Computed values

VHfSi<sub>2</sub>O<sub>7</sub> [C2], neutral He interstitial defect, 33 atoms/cell; HSE06; calculated maximum gap around the Fermi energy: 3.575 eV; calculated electronic gap between occupied and empty levels: 3.575 eV; total magnetization of the cell: 9 μ_B; highest spin moment of any atom: 2.438 μ_B
β-TaBiO<sub>4</sub>; SCAN0; calculated maximum gap around the Fermi energy: 5.151 eV; calculated electronic gap between occupied and empty levels: 5.151 eV; vs lab value: band gap = 3.06 eV (powder, UV-vis diffuse reflectance)
In<sub>2</sub>Sc<sub>2</sub>Y<sub>3</sub>N<sub>7</sub> [R3m], Ca on the Y site (site 1 of 3), sublattice concentration 1/9; r2SCAN; calculated maximum gap around the Fermi energy: 1.454 eV; calculated electronic gap between occupied and empty levels: 0.000 eV
tetragonal VLaO<sub>4</sub> [I4<sub>1</sub>/amd], Nb on the vanadium site, sublattice concentration 1/6; DSH; calculated maximum gap around the Fermi energy: 6.288 eV; calculated electronic gap between occupied and empty levels: 6.288 eV; vs lab value: undoped VLaO4 (monoclinic monazite, P21/c): band gap = 3.5 eV (powder)
Zn<sub>2</sub>SiO<sub>4</sub>-II, Mn on the Si site, sublattice concentration 1/4; HSE06 (remark: doubtful); calculated maximum gap around the Fermi energy: 2.005 eV; vs lab value: undoped Zn2SiO4 (willemite, R-3): band gap = 5.4 eV
AlWO<sub>4</sub> [C2/m], In on the Al site, sublattice concentration 1/8; LDA (remark: doubtful: the cells may differ in a second way, such as a distortion that only some of them made, so their differences needn't come from the stated change); calculated maximum gap around the Fermi energy: 0.957 eV; calculated electronic gap between occupied and empty levels: 0.957 eV
AlCa<sub>2</sub>GeAs [P-1]; HSE06; calculated maximum gap around the Fermi energy: 0.348 eV; calculated electronic gap between occupied and empty levels: 0.348 eV
trirutile-type Ta<sub>2</sub>NiO<sub>6</sub>, Hf on the Ni site, sublattice concentration 1/4; PBEsol; calculated maximum gap around the Fermi energy: 0.587 eV
WMo3Se6Te2 [Cm], neutral Te-on-Se antisite (site 6 of 6), 24-atom cell; TM; calculated maximum gap around the Fermi energy: 0.796 eV; calculated electronic gap between occupied and empty levels: 0.796 eV
ordered Mg<sub>0.25</sub>Cd<sub>0.25</sub>Zn<sub>0.5</sub>O [Pmm2], neutral vacancy on the Zn sublattice, 32 atoms/cell; DD-r2SCANH; calculated maximum gap around the Fermi energy: 1.517 eV; calculated electronic gap between occupied and empty levels: 1.205 eV; total magnetization of the cell: 2 μ_B; highest spin moment of any atom: 0.731 μ_B
InGaAl3P5 [Cm], neutral P vacancy (site 2 of 5), 30-atom cell; r2SCANh; calculated maximum gap around the Fermi energy: 0.645 eV; calculated electronic gap between occupied and empty levels: 0.000 eV; total magnetization of the cell: 1 μ_B; highest spin moment of any atom: 0.078 μ_B
Al<sub>4</sub>Ga<sub>2</sub>As<sub>3</sub>Sb<sub>3</sub> [Pm], neutral antisite Al on the As sublattice (site 1 of 3), 24 atoms/cell; r2SCAN+D3(BJ)-ATM; calculated maximum gap around the Fermi energy: 0.459 eV; calculated electronic gap between occupied and empty levels: 0.000 eV
wolframite-type NiMoO4 [P2/c], Ta substituting for Ni, 1 in 4; r2SCANh (remark: not the ground state; doubtful); calculated maximum gap around the Fermi energy: 1.212 eV; calculated electronic gap between occupied and empty levels: 0.000 eV; total magnetization of the cell: 3 μ_B; highest spin moment of any atom: 1.656 μ_B; vs lab value: undoped NiMoO4 (P2/c): band gap = 1.7 eV (polycrystal, 295 K, optical reflectance edge)
CrLi<sub>2</sub>O<sub>2</sub>F [P-3m1]; HSE06 (remark: not the ground state); calculated maximum gap around the Fermi energy: 4.432 eV; calculated electronic gap between occupied and empty levels: 4.432 eV; highest spin moment of any atom: 2.610 μ_B
InAs; HSE06; calculated maximum gap around the Fermi energy: 0.477 eV; calculated electronic gap between occupied and empty levels: 0.477 eV; vs lab value: band gap = 0.35 eV (bulk)
half-Heusler PtTiGe [F-43m]; HLE16; calculated maximum gap around the Fermi energy: 0.633 eV; calculated electronic gap between occupied and empty levels: 0.633 eV